First-principles data

* Ag1 P1 S1 in Pnma, orthorhombic, +2.4% biaxial strain in the (001) plane: hybrid DFT (HSE06) volume per atom 22 Å³ per atom
* La1 Se3 Y1 in Fdd2, orthorhombic: PET-OMAD-S (machine-learned potential) volume per atom 31 Å³ per atom
* Na1 Rh1 Sn1 Zr1 in F-43m, cubic: MACE-MPA-0 (machine-learned potential) volume per atom 18 Å³ per atom
* Fe1 Ge1 Ir1 Rh1 in F-43m, cubic: DFT (PBEsol) volume per atom 13 Å³ per atom
* Ga4 Hf1 V2 in I4/mmm, tetragonal: SG4 volume per atom 15 Å³ per atom
* As1 Ni1 Zn1 in P4/nmm, tetragonal: DFT (PBEsol) volume per atom 14 Å³ per atom
* Al1 Ga2 In2 N5 in R-3m, rhombohedral: DFT (PBEsol) volume per atom 10 Å³ per atom
* WNi2 in Immm: DFT (r2SCAN) volume per atom 12 Å³ per atom
* In1 Ti2 in Cmcm, orthorhombic: hybrid DFT (HSE06) volume per atom 18 Å³ per atom
* As2 In4 P1 Sb1 in I-4, tetragonal, -1% biaxial strain in the (001) plane: GFN1-xTB (tight binding) volume per atom 29 Å³ per atom
* zinc-blende CdTe in F-43m: MS-PBEl volume per atom 36 Å³ per atom [lab value: volume 34.01 Å³/atom (diffraction)]
* K1 La1 O2 in R-3m, rhombohedral: DFT (r2SCAN) volume per atom 19 Å³ per atom [lab value: volume 18.49 Å³/atom (diffraction)]
* Pt1 S3 Se3 Sn2 in P3m1, trigonal: r2SCAN+D3(BJ) volume per atom 23 Å³ per atom
* Li2TiCrS4 in P2/m: DFT (r2SCAN) volume per atom 16 Å³ per atom
* ordered Mg0.2Cd0.8Te in I-4, tetragonal: PET-OMat-S (machine-learned potential) volume per atom 36 Å³ per atom
* Cu1 In1 S1 Se1 in I212121, orthorhombic: WC volume per atom 22 Å³ per atom